First-principles data

Ni4Ta2O9 (P-3c1)
functional: r²SCAN
theoretical smallest direct band-gap energy Eg,dir: 2.60 eV
theoretical electronic band gap Eg with SOC included: 2.47 eV

HfAu3(100) (Pmmn, orthorhombic)
functional: r²SCAN
γ_surf: 1.4 J/m2

orthorhombic calcium metagermanate perovskite, neutral V_O defect
functional: r²SCAN
change in total cell magnetization due to one vacancy: 0.00 μ_B

BaBi3 (Pm-3m, cubic)
functional: r²SCAN
heat of formation: -0.5 eV/atom

Sn4Se3S (Pmn21), (100) surface
functional: r²SCAN
γ_surf: 0.2 J/m2

Al2AsP (P-4m2, tetragonal)
functional: DD-r2SCANH with spin-orbit coupling
theoretical Eg: 2.1 eV

Ag2MgGeSe4 (Pc, monoclinic), elements: metals
functional: r2SCAN+rVV10
lowest E_f (antisite pair): 0.23 eV

HeHf16 (P3m1), no spin
functional: r²SCAN
volume: 21 Å³ per atom

CuPt-ordered Ga2AsP (R3m, rhombohedral)
functional: HSE
theoretical smallest direct band-gap energy Eg,dir: 1.86 eV
theoretical electronic band gap Eg with SOC included: 1.76 eV
experimental value: Ga2AsP (alloy, F-43m): band gap 2.0 eV (300 K); GaP0.5As0.5 (alloy, F-43m): smallest direct gap 2.04 eV (polycrystal, 1e+17 carriers per cm³, 300 K, electroreflectance)

TaNb2C3 (C2/m), dilute O solute
functional: r²SCAN
solution energy of O on the C site: -2.98 eV
solution energy of O on the C site at saturation: 0.76 eV
misfit volume of substitutional oxygen on the carbon sublattice: 1.3 Å^3

WNiP2 (P6_3/mmc, hexagonal)
functional: r²SCAN
ρ: 9.42 g/cc
signed distance to the hull of all other phases (positive above): -46 meV/atom
cohesive energy Ec: 5.36 eV/atom
Fermi-level density of states: 0.24 per eV per atom

ScTi2Sn (Cmcm, orthorhombic)
functional: r²SCAN
compression modulus: 93 GPa